First-principles data

| Crystal | Space group | Method | Result | experimental value |
|---|---|---|---|---|
| C14H4N4F6 | P-1, triclinic | r²SCAN+rVV10 | mean atomic volume 10.5 Å³ per atom | volume = 11.05 Å³/atom (100 K, diffraction) |
| LaCo2SiP | I4mm, tetragonal | DFT (r2SCAN) | free-carrier plasma energy without interband screening 4.04 eV; minimum Drude plasma frequency over polarization directions 3.58 eV; position of the lowest plasmon resonance 15.83 eV; solar absorptance of an opaque sample 52 %; visible light transmittance of a 10 nm film 35 %; bandwidth of hyperbolic dispersion 0.00 eV | - |
| AcPuN2I | P21/m, monoclinic | hybrid DFT (HSE06) | theoretical bandgap energy 1.87 eV | - |
| Ba2AuP2 | C2/m, monoclinic | r²SCAN+rVV10 | imaginary part of the dielectric constant due to interband transitions at 0.5 eV 2.1; imaginary part of the dielectric constant due to interband transitions at 0.75 eV 2.7; imaginary part of the dielectric constant due to interband transitions at 1 eV 4.3; imaginary part of the dielectric constant due to interband transitions at 1.25 eV 7.0; imaginary part of the dielectric constant due to interband transitions at 1.5 eV 9.3; imaginary part of the dielectric constant due to interband transitions at 2 eV 11 | - |
| LiTlInCl6 | P312, trigonal | r²SCAN+rVV10 | first-neighbor distance r(In–Cl) 2.52 Å; first-neighbor distance r(Li–Cl) 2.52 Å; first-neighbor distance r(Tl–Cl) 2.83 Å | - |
| K4NaPa3S8 | R-3m, rhombohedral | r²SCAN+rVV10 | mean atomic volume 26.2 Å³ per atom | - |
| Ta5Nb4Rh2 | C2/m | DFT (r2SCAN) | density of states at the Fermi level with spin-orbit coupling 0.57 per eV per atom; atomization energy per atom with SOC 6.91 eV atom⁻¹ | - |
| Cu2HgSiTe3S | Cm, monoclinic | r²SCAN+rVV10 | electron effective mass 0.18 m_0 | - |
| Ba2RhZn6 | P-3m1, trigonal | DFT (r2SCAN) | mean atomic volume 23.4 Å³ per atom | - |
| Ag2GaBS4 | I-4, tetragonal | GW (G₀W₀@r²SCAN) | theoretical direct gap Eg^dir 3.01 eV; spectral weight of the quasiparticle peak at the VBM 0.77; quasiparticle weight at the conduction band minimum 0.80; theoretical SOC-corrected band gap 2.87 eV; theoretical SOC-corrected minimum direct gap 3.01 eV | - |
| cesium bismuth double molybdate | P-3, trigonal | DFT (r2SCAN) | cesium electric field gradient (Vzz) -4.74 ×10²¹ V/m²; cesium electric field gradient (EFG) asymmetry parameter 0.00; Cs quadrupolar coupling constant CQ (absolute value) 0.393 MHz; position of the highest-frequency peak in the cesium NQR spectrum 0.084 MHz; bismuth electric field gradient (Vzz) -3.37 ×10²¹ V/m²; bismuth electric field gradient (EFG) asymmetry parameter 0.00 | - |
| Tl2OsF6 | P-3m1, trigonal | r²SCAN shifted to the HSE06 gap | zero-frequency electronic refractive index 1.80; electronic dielectric constant 3.23; n at 589 nm 1.83; Δn (long-wavelength limit) 0.033; birefringence (λ = 589 nm) 0.040; optical absorption edge at 1 μm⁻¹ (direct transitions only) 3.69 eV | - |
| Sr3Ga2Al4 | C2/m | DFT (r2SCAN) | mean atomic volume 25.7 Å³ per atom | - |
| Hf2NbFe5B2 | P4/mbm, tetragonal | DFT (r2SCAN) | magnetisation μ0M 0.11 T; spin polarization at the Fermi level -29 % | - |
| Gd2CdS4 | Fd-3m | hybrid DFT (HSE06) | theoretical direct gap Eg^dir 2.00 eV | - |
| Y3Pt2Ge3 | Cmcm, orthorhombic | DFT (r2SCAN) | average QTAIM atomic volume of Y 15.5 Å3; average QTAIM atomic volume of Pt 25.7 Å3; average QTAIM atomic volume of Ge 21.8 Å3 | - |